Computed values

According to PBE+D3(BJ), 2H-stannic sulfide (P-3m1, No. 164) (-1.6% equibiaxial strain in (0001)) has a cell volume per atom of 22.1 Å3/atom. According to DFT (PBEsol), Cs2TiF6 (P-3m1) (+1.5% biaxial strain in the (0001) plane) has a cell volume per atom of 18.5 Å3/atom. In experiments on unstrained Cs2TiF6 (P-3m1), the volume is 18.59 Å³/atom (295 K, diffraction). According to DFT (PBEsol), La3Zn (Pm-3m) has a cell volume per atom of 28.5 Å3/atom. At the SevenNet-l3i5 (machine-learned potential) level, Sr3Ti2PbO9 (P4/mmm, No. 123) shows a cell volume per atom of 13.4 Å3/atom. At the PET-OMat-S (machine-learned potential) level, HfMoSi2C4 (P3m1) shows a cell volume per atom of 12.5 Å3/atom. According to DFT (PBEsol), CsKAgInCl6 (P4/nmm) has a cell volume per atom of 27.4 Å3/atom. At the vdW-DF-cx level, PdAuAg6 (P4/mmm, No. 123) (-1.6% equibiaxial strain in (001)) shows a cell volume per atom of 16.6 Å3/atom. At the MACE-MPA-0 (machine-learned potential) level, SnSi4Ge5 (R3m, No. 160) shows a cell volume per atom of 23.1 Å3/atom. At the DFT-LDA level, RuBN2 (P-6m2, No. 187) (remark: doubtful: it relaxed to a cell whose proportions differ from the given one's by over 8%) shows a cell volume per atom of 10.6 Å3/atom. At the DFT (PBEsol) level, Pb2Hg3S5 (I-4m2, No. 119) (-2% equibiaxial strain in (001)) shows a cell volume per atom of 28.4 Å3/atom. According to PET-OMat-S (machine-learned potential), PbIrAs2 (R3m, No. 160) (under 4 GPa pressure) (remark: doubtful: it relaxed to a cell whose proportions differ from the given one's by over 8%) has a cell volume per atom of 25.2 Å3/atom. At the PBE+D3(BJ) level, Zn5S2Se3 (I-4m2, No. 119) shows a cell volume per atom of 21.3 Å3/atom. At the DFT (PBE) level, marcasite-type RuSb2 (Pnnm) shows a cell volume per atom of 22.4 Å3/atom. In experiments on it, the volume is 21.05 Å³/atom (diffraction). At the PET-OMat-S (machine-learned potential) level, ZrTiGe2Si2 (F222, No. 22) (-0.75% equibiaxial strain in (001)) shows a cell volume per atom of 16.3 Å3/atom. According to DFT (PBE), Cu2GaAlS4 (I-4, No. 82) (+2.25% equibiaxial strain in (001)) has a cell volume per atom of 19.5 Å3/atom. According to DFT (PBE), BP (R-3m) has a cell volume per atom of 11.8 Å3/atom. Experimentally, BP (F-43m) has a volume of 11.77 Å³/atom (diffraction).